Calculations on FeAs (iron arsenide) (P6₃/mmc, hexagonal) with LDA (remark: not the ground state; doubtful) yield a volume per atom of 13.0 Å³/atom. In the lab, FeAs (Pnma) shows a volume of 13.81 Å³/atom (diffraction). With GGA-PBEsol, we obtain for a nanosheet of PbSTe a calculated energy gap of 0.00 eV. With GGA-PBEsol, we obtain for RbYOSe (Pmm2, orthorhombic) (on the lattice of RbLaOSe) a polycrystalline shear modulus in the Voigt-Reuss-Hill approximation of 15.97 GPa, a VRH-averaged elastic modulus E of 38.79 GPa, a Poisson's ratio (Hill) of 0.215, a speed of sound (longitudinal, polycrystalline) of 3.500 km/s and a polycrystalline shear wave velocity of 2.110 km/s. With GGA-PBEsol, we obtain for ordered InGa₀.₅Al₀.₅O₃ (P-6m2, hexagonal) a static dielectric constant κ of 11.4. Calculations on ordered Sn₀.₂Ge₀.₁Si₀.₇ (Cm, monoclinic) (-2% biaxial strain in the (010) plane) with HSE06@PBE yield a calculated direct gap Eg,dir of 0.983 eV. With r²SCAN+D3(BJ)-ATM, we obtain for CdI2-type platinum diselenide (remark: doubtful: it relaxed to a cell whose proportions differ from the given one's by over 8%) a volume per atom of 21.5 Å³/atom. In the lab, it shows a volume of 20.18 Å³/atom (diffraction). With GGA-PBEsol, we obtain for TiNb5 (P2/m) (on the lattice of ZrNb5) an average DOS within approximately ±0.2 eV of the Fermi level of 1.624 states/eV per atom. Calculations on ordered In₀.₅Al₀.₅As₀.₅Sb₀.₅ (Pmm2, orthorhombic) with LDA (remark: doubtful: the gap is so narrow that the bands may be crossed or inverted) yield a calculated energy gap of 0.10 eV. Calculations on orthorhombic barium titanate (+2.4% biaxial strain in the (100) plane) with rigid-ion Morse (force field) (remark: doubtful; without LO-TO splitting) yield a highest-frequency Γ mode without LO–TO splitting of 646 cm^-1. Measurements on unstrained BaTiO3 (Amm2) find a highest zone-centre phonon of 532 cm⁻¹ (Raman scattering). Calculations on ordered SrHf₀.₅Ti₀.₅O₃ (Amm2, orthorhombic) (+1.5% biaxial strain in the (001) plane) with LDA (remark: doubtful) yield a harmonic mean of the directional hole effective masses of 1.374 m₀. Calculations on La₂O₂Se (lanthanum oxyselenide) (P-3m1, trigonal) (+2% uniaxial strain along [0001]) with HSE06@PBE yield a calculated direct gap Eg,dir of 3.814 eV. With GGA-PBE, we obtain for ordered KTa₀.₅Nb₀.₅O₃ (Fm-3m, cubic) (remark: without LO-TO splitting) a highest-frequency Γ mode without LO–TO splitting of 866 cm^-1. With r²SCAN, we obtain for KYAg₈ (C2/m, monoclinic) a calculated energy gap of 0.00 eV. Calculations on zinc-blende gallium arsenide (F-43m, cubic) with r²SCAN yield a calculated direct gap Eg,dir of 0.937 eV. Measurements on it find a band gap of 1.43 eV (sphalerite, at Γ). With PBE+D3, we obtain for AgCuSnSe₃ (Cm, monoclinic) (-1.5% uniaxial strain along [100]) a volume per atom of 25.3 Å³/atom. Calculations on ZrBeSi (P63/mmc) (-1.5% biaxial strain in the (10-10) plane) with CHGNet 0.3.0 (machine-learned potential) yield a lowest zone-centre optic mode frequency (negative when imaginary) of 93.25 cm^-1. With MEAM (force field), we obtain for MnFe2 (C2/m) (+0.75% biaxial strain in the (001) plane) a volume per atom of 12.1 Å³/atom. Calculations on HfMo₅N₆ (P-6m2, hexagonal) with PET-MAD-S 1.6 (machine-learned potential) yield a lowest zone-centre optic mode frequency (negative when imaginary) of 65.72 cm^-1. With GGA-PBE, we obtain for HfCrAlC (P6₃mc, hexagonal) a net magnetization of 0.21 Bohr magnetons per atom. Calculations on SnSi₅C₆ (Cm, monoclinic) with GGA-PBE yield a speed of sound (longitudinal, polycrystalline) of 10.06 km/s, a polycrystalline shear wave velocity of 6.311 km/s and a Debye temperature ΘD from the average sound velocity of 920.9 K. Calculations on NaCl-type erbium phosphide with GGA-PBEsol (remark: not the ground state) yield an average DOS within approximately ±0.2 eV of the Fermi level of 3.733 states/eV per atom, a mean magnitude of the group velocity on the Fermi surface of 0.658 10⁵ m/s, a spin polarization around the Fermi energy of -91.56 % and a largest local magnetic moment (spin contribution) of 2.673 μ_B. In the lab, it shows an ordered moment of 5.7 μB (for Er). With MACE-MPA-0+D3(BJ) (machine-learned potential), we obtain for ordered Sc₀.₅In₀.₂₅Ga₀.₁₂₅Al₀.₁₂₅N (Cm, monoclinic) a volume per atom of 11.0 Å³/atom. With GGA-PBEsol, we obtain for Pb₂OF₅ (C2/m, monoclinic) a formation energy of -1.83 eV per atom. With CHGNet 0.3.0 (machine-learned potential), we obtain for BaSrTiRuO₆ (P4mm, tetragonal) (-0.75% biaxial strain in the (110) plane) a volume per atom of 12.8 Å³/atom.